crystal, space group, case, functional, calculated band gap [eV], expt.
monoclinic GeSi2N4, Pm, -, PBE, 3.50, -
B2NP, P3m1, "+2% biaxial strain in the (11-20) plane, other dimensions held", HSE06@PBE, 1.30, -
rhombohedral Li4PCl, R-3m, -1% biaxial strain in the (0001) plane, rSCAN, 1.08, -
cubic LiCdF3, Pm-3m, -, PBE0, 5.05, -
tetragonal Cu2MnSnO4, I-42m, -, PBE, 0.00, -
SiGe3, P3m1, -, PBE+D3(BJ), 0.00, -
AuCuSb, Pmm2, -0.5% biaxial strain in the (001) plane, PBEsol+D3(BJ), 0.00, -
CaPb3I8, -, "sheet, +0.75% biaxial strain in its plane", HSE06@PBE, 3.40, -
rock-salt aluminium nitride, -, -1.6% biaxial strain in the (111) plane, HSE06, 6.26, "unstrained AlN (hexagonal): band gap = 6.2 eV (300 K, direct)"
thiogallate-type cadmium aluminum sulfide, -, -, PBEsol+D3, 2.79, "optical gap = 3.94 eV (assuming a direct transition, at 85 K, from optical transmittance and reflectance, on a single crystal)"
Sn2ZrTiO6, Pmm2, "+3% uniaxial strain along [001], other dimensions held", PBE, 1.68, -
trigonal Mg2ZnO3, P-3m1, "+2.4% biaxial strain in the (0001) plane, other dimensions held", PBE, 3.10, -
tetragonal Fe6PdNi, P4/mmm, -3% biaxial strain in the (001) plane, optB88-vdW, 0.00, -
AgBSi, P63/mmc, at 7.5 GPa, r2SCAN, 0.00, -
YRh3C, Pm-3m, "+3% uniaxial strain along [111], other dimensions held", PBE0, 0.00, -
trigonal Au3Ag2Cu2In2, P3m1, -, MS2, 0.00, -